Calculated properties

SnZrO$_4$ (I-4m2), (100) facet, film 5.9 angstroms in thickness by DFT-r2SCAN => CBM depth below vacuum 3.56 eV
MoAlZrN$_3$ (I4mm) by LAK => density of states N(E) averaged over approximately E$_F$ ± 0.4 eV 0.401 states/eV per atom
SnSiO$_4$ (Cmmm), S dopant on an O site (S$_{\mathrm{O}}$) (3-fold site), substituted fraction x = 1/16 by DFT (LDA) (remark: doubtful: it includes the strain energy of another functional's geometry) => substitutional energy 4.61 eV
pentaniobium trisilicide (Fmmm), Pt dopant on a Nb site (Pt$_{\mathrm{Nb}}$) (11-fold site), substituted fraction x = 1/20 by rev-vdW-DF2 => density of states N(E) averaged over approximately E$_F$ ± 0.4 eV 0.448 states/eV per atom
In3PSb2 (Cm), (010) surface, 20.1 Å film by DFT-HSE06 => ionization energy 4.85 eV
CdMg$_2$Se$_3$ (Cc), (010) facet, film 6.3 angstroms in thickness by DFT-r2SCAN => ionization energy 6.19 eV
lithium chloride (P4$_2$/mnm) by MACE-MPA-0 (machine-learned potential) => E$_f$ -1.93 eV atom⁻¹; vs experiment: LiCl (Fm-3m): formation enthalpy = -98.7 kcal/mol (298 K)
SnCdCu$_2$S$_2$Se$_2$ (Fmm2) by DFT-HSE06 (remark: doubtful) => calculated maximum gap around the Fermi energy 0.940 eV
Al$_3$IrCa$_3$Si$_2$ (P-62m), (10-10) facet, film 5.9 angstroms in thickness by DFT-r2SCAN => vacuum work function 3.27 eV
Al$_5$PtRh$_4$ (P4/mmm), (110) facet, film 4.2 angstroms in thickness by BEEF-vdW (remark: doubtful: it includes the strain energy of another functional's geometry) => surface energy 1.82 J/m2
Y$_5$CaSe$_6$ (C2/m) by DFT-r2SCAN => shortest interatomic distance 2.882 Å
NbTaC$_2$ (R3m) by DFT-PBEsol => incompressibility 321 GPa
orthorhombic magnesium germanium nitride, Ir dopant on a Ge site (Ir$_{\mathrm{Ge}}$), substituted fraction x = 1/8 by MACE-MPA-0 (machine-learned potential) => substitutional energy 4.37 eV
Sn3S4Se2, sheet by DFT (LDA) (remark: doubtful) => ionization energy 6.50 eV
Pb2SnS2Se (P-3m1) by HISS => calculated lowest direct bandgap 0.550 eV
Cu2InAlTe4 (I-42m), (100) surface, 15.2 Å film by optPBE-vdW => calculated E$_{gap}$ 0.59 eV
VMg$_2$I$_6$ (C2/m), two-dimensional crystal, 1-layer by HSE06+D3(BJ) => calculated E$_{gap}$ 3.94 eV
MnCu2Al Heusler alloy (Fm-3m) by DFT-r2SCAN => net spin moment 0.94 μ_B/atom; vs experiment: saturation moment per atom = 0.9 μB (single crystal, 4 K, vibrating sample magnetometer)
SnNbTi$_2$ (Fm-3m), neutral Ti vacancy (V$_{\mathrm{Ti}}$), 32-atom supercell, elemental reference states by r2SCAN-L (remark: doubtful: it includes the strain energy of another functional's geometry) => defect formation energy 1.83 eV
Ga$_2$STe$_2$ (Imm2) by DFT-HSE06 => calculated maximum gap around the Fermi energy 2.353 eV, calculated HOMO-LUMO energy gap ΔE$_{HL}$ 2.353 eV
Ti$_5$C$_3$Si$_2$ MAX phase, W dopant on a Ti site (W$_{\mathrm{Ti}}$) (site 1 of 3), substituted fraction x = 1/20 by DFT-PBEsol => density of states N(E) averaged over approximately E$_F$ ± 0.4 eV 0.346 states/eV per atom
ZnCu$_2$SiSe$_3$Te (Cm), Mg dopant on a Cu site (Mg$_{\mathrm{Cu}}$), substituted fraction x = 1/8 by DFT-PBEsol => calculated maximum gap around the Fermi energy 0.213 eV, calculated HOMO-LUMO energy gap ΔE$_{HL}$ 0.000 eV
CuAu$_4$ (I4/mmm), (110) facet, film 8.1 angstroms in thickness by rev-vdW-DF2 => density of states N(E) averaged over approximately E$_F$ ± 0.2 eV 0.319 states/eV per atom
AgCuS (Pnma), (100) surface, 11.9 Å film by PET-OMat-S (machine-learned potential) => surface energy 0.55 J/m2